compound	space group	case	method	result	measured
ZrGeO₄	#65	[100] axis strained by +3%, remaining dimensions unchanged	DFT (LDA)	calculated bandgap energy 1.13 eV	-
Ni₂AsSb	#187	-	MACE-MPA-0 (machine-learned potential)	isotropic shear modulus μ (Hill approximation) 49.33 GPa; E_Hill 129.9 GPa; stiffness matrix element C11 187.7 GPa; stiffness matrix element C12 104.6 GPa; stiffness matrix element C13 73.94 GPa; stiffness matrix element C33 183.9 GPa	-
B31 NiSi	-	+2.25% shear, axes [100] and [010]	DFT-PBE	average DOS within approximately ±0.2 eV of the Fermi level 0.287 states/eV per atom; strain energy per atom 2.429 meV atom⁻¹; shear stress σs 2.825 GPa	-
4H-Ag	#194	+1.5% axial strain in the [11̄00] direction	DFT-PBEsol	lattice constant a 2.899 angstrom; c lattice constant 9.303 angstrom; mass density 10.70 g cm⁻³; average nearest-neighbor distance ⟨dNN⟩ 2.853 angstrom; min. Ag–1NN distance 2.853 angstrom; maximum distance from Ag to its first-shell neighbors 2.899 angstrom	unstrained Ag (Fm-3m): density 10.49 g/cm³ (>99% pure); unstrained Ag (P63/mmc): a = 2.886, c = 10 Å (diffraction)
Sc₂BiLaO₆	#123	cell parameters taken from LaYSc₂O₆	DFT-r2SCAN	calculated bandgap energy 2.26 eV	-
VSe₂	-	nanosheet	DFT-PBEsol	lowest Γ-point phonon frequency excluding acoustic modes (imaginary reported as negative) 145.1 cm-1	-
Sr₅Sb₃O₁₂	#2	+1.6% axial strain in the [010] direction	DFT-PBE	average DOS within approximately ±0.4 eV of the Fermi level 0.098 states/eV per atom; strain energy per atom 1.464 meV atom⁻¹; axial stress under uniaxial loading (tensile positive) 2.123 GPa	-
brucite (MgH₂O₂)	-	-	r2SCAN+D3(BJ)	calculated bandgap energy 5.31 eV	-